Computed values

Calculations on Rb3NbSeTe3 in R3m (-2.4% biaxial strain in the (0001) plane) with GGA-PBEsol yield a mean atomic volume of 38.9 Å^3/atom.

With HSE03, we obtain for AuAg4Sb in P2/m a mean atomic volume of 18.9 Å^3/atom.

With SevenNet-0 (machine-learned potential), we obtain for Ag2CdVTe4 in I-42m a mean atomic volume of 32.7 Å^3/atom.

Calculations on CuGeZr2 in P4/mmm with N12 yield a mean atomic volume of 17.4 Å^3/atom.

With PET-OMAD-S+D3(BJ) (machine-learned potential), we obtain for GePTe3 in R-3 (-1.5% (0001) biaxial strain) a mean atomic volume of 24.9 Å^3/atom.

Calculations on CsTl2TaO4 in Cm with r2SCAN meta-GGA yield a mean atomic volume of 23.2 Å^3/atom.

Calculations on tricopper silicide in I4/mmm with HSE06 hybrid DFT yield a mean atomic volume of 12.0 Å^3/atom.

Calculations on ordered LaCoGe0.5Si0.5 in P4mm with r2SCAN meta-GGA yield a mean atomic volume of 20.4 Å^3/atom.

With DFT-LDA, we obtain for ordered In0.8Ga0.2Sb in Imm2 (+1.2% (001) biaxial strain) a mean atomic volume of 32.9 Å^3/atom.

With MACE-MPA-0 (machine-learned potential), we obtain for NbOsSb in F-43m a mean atomic volume of 19.9 Å^3/atom.

Calculations on CaO4Y2 in Fd-3m with SevenNet-l3i5+D3(BJ) (machine-learned potential) yield a mean atomic volume of 15.9 Å^3/atom.

With GGA-PBEsol, we obtain for ordered Cu2ZnSiSe0.5S3.5 in Pm a mean atomic volume of 17.9 Å^3/atom.

With r2SCAN meta-GGA, we obtain for Ta4Au in I4/m (+2% biaxial strain in the (110) plane) a mean atomic volume of 18.2 Å^3/atom.

Calculations on Ge4P4Ru in P1 (-3% (001) biaxial strain) with vdW-DF3-opt2 yield a mean atomic volume of 17.5 Å^3/atom.

With WC, we obtain for HgOSbSe in C2 a mean atomic volume of 20.7 Å^3/atom.

Calculations on ordered InTe0.5Se0.5 in Cm (ε_[010] = +2%, uniaxial) with rVV10 (remark: doubtful: it relaxed to a cell whose proportions differ from the given one's by over 8%) yield a mean atomic volume of 31.1 Å^3/atom.

Calculations on Hf5Hg in P4/mmm with MACE-MPA-0 (machine-learned potential) yield a mean atomic volume of 22.0 Å^3/atom.

With DFT-LDA, we obtain for MoPd4 in I4/m (+1% (001) biaxial strain) a mean atomic volume of 14.3 Å^3/atom.

With r²SCAN-L, we obtain for AlB4N5 in R3m a mean atomic volume of 6.8 Å^3/atom.

Calculations on CaSiZn in C2/m with HSE06 hybrid DFT yield a mean atomic volume of 20.0 Å^3/atom.

With GGA-PBEsol, we obtain for iron chromium sulfide in C2/m (3 GPa) a mean atomic volume of 12.6 Å^3/atom. As measured, FeCr2S4 (Fd-3m) at ambient pressure has a volume of 17.83 Å³/atom (diffraction).

With PET-OMAD-S (machine-learned potential), we obtain for ruthenium monosilicide in R-3m a mean atomic volume of 12.3 Å^3/atom.

Calculations on CNV2 in Amm2 with r²SCAN+rVV10 yield a mean atomic volume of 9.4 Å^3/atom.

With DFT-LDA, we obtain for Br4Cl2InRbSn in C2 a mean atomic volume of 34.1 Å^3/atom.